compound, space group, method, atomic volume [Å^3/atom], observed
Na2Li4PSb, Pmm2, HISS+SOC, 20.6, -
NaLiTe, P-62m, DFT-r2SCAN, 24.5, NaLiTe (Pnma): volume = 25.07 Å³/atom (diffraction)
PdCuZn2, P4/mmm, AM05, 13.1, -
LaCu2Si3, P6/mmm, DFT-r2SCAN, 16.1, -